| Formula | Symmetry | Case | Theory | Remark | Result | experiment |
|---|---|---|---|---|---|---|
| ordered In<sub>0.5</sub>Ga<sub>0.5</sub>BN<sub>2</sub> | I-42m, no. 121 | - | r²SCAN+D3(BJ) | - | calculated smallest direct gap 2.360 eV | - |
| MgHfPdIn | F-43m | - | PET-MAD-S 1.6 (machine-learned potential) | - | volume 18.8 Å³/atom | - |
| MgSc2O | R3m | - | PBEsol | - | bulk modulus 81 GPa | - |
| monoclinic BaCO3 | P21/m | - | PET-OMAD-S (machine-learned potential) | - | volume 15.5 Å³/atom | BaCO3 (Pnma): volume 15.22 Å³/atom (diffraction) |
| W3Hg | Pm-3n | - | HSE06 | - | lowest optical phonon at the zone centre (negative if imaginary) 62.56 cm⁻¹ | - |
| Au2 Co2 Mo1 | P-3m1, no. 164 | - | SevenNet-l3i5 (machine-learned potential) | - | shear modulus (Hill average) 43.14 GPa; Young's modulus (Hill average) 120.5 GPa; elastic constant C11 285.0 GPa; elastic constant C12 190.3 GPa; elastic constant C13 138.7 GPa; elastic constant C33 248.6 GPa | - |
| Al1 Ga1 Y1 | P-6m2, no. 187 | - | PET-OMat-S (machine-learned potential) | - | lowest optical phonon at the zone centre (negative if imaginary) 80.02 cm⁻¹ | - |
| Sn5SiAs6 | Cm | - | HSE06+D3(BJ) | - | calculated band gap 0.71 eV | - |
| N4 Nb1 Ti1 Zr2 | I4/mmm, no. 139 | - | LDA | - | density of states within about 0.2 eV of the Fermi level 0.433 states/eV per atom | - |
| Ba1 O9 Sr2 Y4 | R3, no. 146 | - | SevenNet-l3i5 (machine-learned potential) | - | elastic constant C44 35.36 GPa; highest zone-centre vibration of the computed cell 615.2 cm⁻¹; energy of mixing from Sr3Y4O9 and Ba3Y4O9 in the R3 structure 1.691 meV/atom; Poisson's ratio (Hill average) 0.306; longitudinal speed of sound in a polycrystal 5.830 km/s; transverse speed of sound in a polycrystal 3.085 km/s | - |
| ordered ScTa<sub>0.5</sub>Nb<sub>0.5</sub>O<sub>4</sub> | C2, no. 5 | - | r²SCAN+D3(BJ)-ATM | - | mean electron mass 2.35 m_e | - |
| rhombohedral β-CuCNS | - | +2% uniaxial strain along [11-20] | PBEsol | - | lowest optical phonon at the zone centre (negative if imaginary) 127.0 cm⁻¹; mean electronic relative permittivity 5.020; long-wavelength refractive index (mean over directions) 2.240 | - |
| Li1 Mg1 Sc4 | P-1, no. 2 | - | mBEEF | doubtful: it includes the strain energy of another functional's geometry | energy of mixing from Sc2Mg and Sc2Li in the Cmcm structure -3.618 meV/atom | - |
| HfAl5 | Cmmm | +2% uniaxial strain along [001] | HSE06 | - | volume 17.0 Å³/atom | - |
| Al2 La1 Zn2 | I4/mmm, no. 139 | - | r²SCAN-L | - | density of states within about 0.2 eV of the Fermi level 0.301 states/eV per atom | - |
| Au1 Bi3 O6 | P2/m, no. 10 | - | PBEsol | - | bulk modulus 89 GPa | - |